Simulation summary

PBE0 predicts that Pb<sub>3</sub>ZrTi<sub>2</sub>O<sub>9</sub> [P4mm] (+2.4% uniaxial deformation along [001]) has a calculated lowest direct band-gap energy E<sub>dir</sub> of 4.582 eV.
rev-vdW-DF2 predicts that ordered Sn<sub>0.5</sub>Ge<sub>0.5</sub>Se<sub>0.25</sub>S<sub>0.5</sub>Te<sub>0.25</sub> [Pm] (+1.6% uniaxial deformation along [001]) has a maximum first-shell Te–neighbour separation r<sub>max</sub> of 2.925 Å and an average transverse strain of -0.273 %.
PW91 gives elemental tin [Immm] (remark: doubtful: it includes the strain energy of another functional's geometry) a total energy relative to the beta-tin structure of 28.64 meV atom⁻¹.
PBEsol+D3 gives ordered K<sub>0.5</sub>Rb<sub>0.5</sub>Au [Fm-3m] (-2.4% equibiaxial strain in (001), other strain components zero) a lowest optical-branch frequency at the BZ center (negative for an imaginary mode) of 57.31 cm⁻¹.
PBEsol gives TiVO4 [Pmn21] (on the lattice of TiMnO4) a magnetization M of 0.17 μ_B/atom.
rigid-ion Morse (force field) predicts that titanium(IV) oxide [P4<sub>2</sub>/nmc] (external pressure of 8 GPa) (remark: doubtful: it relaxed to a cell whose proportions differ from the given one's by over 8%) has a cell volume per atom of 10.8 Å3/atom. Experiment gives TiO2 (P42/mnm) at ambient pressure a volume of 10.41 Å³/atom (diffraction).
PBEsol gives ordered ScGa<sub>0.5</sub>Al<sub>0.5</sub>O<sub>3</sub> [Cm] a ΔE<sub>f</sub> of -2.99 eV per atom.
PBEsol predicts that Cs<sub>3</sub>BiSbBr<sub>9</sub> [P3m1] (+2.25% [11-20]/[1-100] shear strain) has a directionally averaged hole effective mass (harmonic mean) of 1.024 m_e, an E<sub>strained</sub> − E<sub>unstrained</sub> of 0.319 meV atom⁻¹ and a τ of 0.123 GPa.
LDA predicts that TlI [Cmcm] has a ΔE<sub>f</sub> of -0.82 eV per atom. Experiment gives it a formation enthalpy of -124.2 kJ/mol, or -0.6436 eV/atom (298 K).
r2SCAN gives BaFCl [P4/nmm] a m<sub>e</sub>* of 0.54 m_e.
LDA predicts that MnVO<sub>4</sub> [Cmcm] (+1.5% uniaxial deformation along [100]) has a cell length a of 5.567 Å, a lattice constant b of 8.077 Å, a lattice parameter c of 5.616 Å, a ρ<sub>calc</sub> of 4.468 g/cm^3, a nearest-neighbor distance averaged over all atoms of 1.741 Å and a minimum first-shell distance around Mn of 1.854 Å.
r2SCAN gives nickel monoaluminide [Amm2] (starting from the Amm2 structure) (remark: doubtful: it includes the strain energy of another functional's geometry) a ΔE<sub>f</sub> of -0.46 eV per atom. Measurements on NiAl (β, Pm-3m) find a formation enthalpy of -118.5 kJ/mol.
PBE+U predicts that NaTl2MnF6 [I4/mmm] has a cell length a of 5.999 Å and a lattice parameter c of 8.957 Å.
PBEsol+D3 predicts that ordered Sn<sub>0.25</sub>Ge<sub>0.25</sub>Si<sub>0.5</sub>O<sub>2</sub> [P321] (P321 configuration, 100% heteroatomic pairs) (remark: doubtful: it includes the strain energy of another functional's geometry) has a ΔE<sub>f</sub> of -1.96 eV per atom.
optB88-vdW predicts that Mn3SnN [R-3m] (+2.4% biaxial strain in the (0001) plane, other dimensions held) has a magnetization M of 0.00 μ_B/atom. When unstrained Mn3SnN (perovskite, Pm-3m) is measured, the saturation moment per atom is 0.396 μB (ferromagnetic, per Mn atom).
PBE predicts that Sb3As [R-3m] (+3% biaxial strain in the (0001) plane) has a cell volume per atom of 30.5 Å3/atom.